crystal  space group  system  measured  method  remark  result
VTiN2  R-3m  -1.5% biaxial strain in the (0001) plane  -  r2SCAN  -  lattice constant a 2.913 Å; lattice constant c 29.13 Å; density 5.902 g/cm³; mean distance to the nearest neighbour 2.064 Å; shortest distance from N to its first shell of neighbours 2.045 Å; longest distance from N to its first shell of neighbours 2.104 Å
Li3SbSSe3  R3m  -  -  SevenNet-0 (machine-learned potential)  -  lowest optical phonon at the zone centre (negative if imaginary) 59.21 cm⁻¹
Au6Sn5  C2/c  +1.5% biaxial strain in the (001) plane  -  r2SCAN  -  density of states within about 0.4 eV of the Fermi level 0.371 states/eV per atom; energy relative to the unstrained cell 0.607 meV/atom; mean in-plane stress, positive in tension -0.141 GPa
ordered MgS0.25Se0.5Te0.25  C222  -  -  revTPSS  -  hole mass (harmonic mean over directions) 1.330 m_e
delafossite LaCuO2  R-3m  +1.5% biaxial strain in the (11-20) plane  -  PBEsol  -  computed band gap 2.41 eV
PdNiTl2Cs2Se4  Pmm2  -  -  MGGAC  -  computed smallest direct gap 0.639 eV
C10H6B2F4N4  C2/m  at 6 GPa  C10H6B2F4N4 (C2/m): a = 10.974, b = 9.604, c = 5.526 Å (295 K, X-ray diffraction, on the paper's own axes)  r2SCAN+D3(BJ)  -  lattice constant a 10.44 Å; lattice constant b 8.867 Å; lattice constant c 4.923 Å; density 2.115 g/cm³; mean distance to the nearest neighbour 1.215 Å; shortest distance from H to its first shell of neighbours 1.058 Å
Ba2NCl  R-3m  -  -  PBEsol  -  volume 26.7 Å³ per atom
BaPtTeSe6  P312  -  -  WC  -  density of states within about 0.2 eV of the Fermi level 0.444 states/eV per atom
α-quartz GeO2  -  -  volume 13.53 Å³/atom (diffraction)  r2SCAN  -  volume 13.6 Å³ per atom
BaSr2Ti3O9  P-3m1  +2.4% biaxial strain in the (0001) plane, other dimensions held  -  PBEsol  -  mean electron effective mass 0.57 electron masses
Au2SnBi  P-6m2  P-6m2 order with 50% unlike pairs  -  LDA  -  density of states within about 0.4 eV of the Fermi level 0.413 states/eV per atom
NbIrCuAl5  P3m1  -  -  PBEsol  -  density of states within about 0.2 eV of the Fermi level 0.481 states/eV per atom
Al2B4N3As3  Amm2  -  -  PET-OMAD-S (machine-learned potential)  doubtful: it includes the strain energy of another functional's geometry  formation energy -0.12 eV per atom
GdCaSeS  P4mm  -  -  r2SCAN  not the ground state  elastic constant C13 19.32 GPa; elastic constant C33 174.2 GPa; elastic constant C44 33.22 GPa; largest spin moment on one atom 7.058 μB; Poisson's ratio (Hill average) 0.234; longitudinal speed of sound in a polycrystal 4.949 km/s
Al2SbBi  R-3m  -  -  PET-OMat-S (machine-learned potential)  without LO-TO splitting  highest zone-center phonon frequency 245 cm⁻¹